β-strontium disilicide [No. 141] / PBEsol / ΔHf -0.43 eV per atom [measured: formation enthalpy = -120.9 kJ/mol, or -0.4177 eV/atom (298 K, Knudsen effusion mass spectrometry and weight loss)]
cubic Ni2AuSi [No. 225] / PBEsol / ΔHf -0.19 eV per atom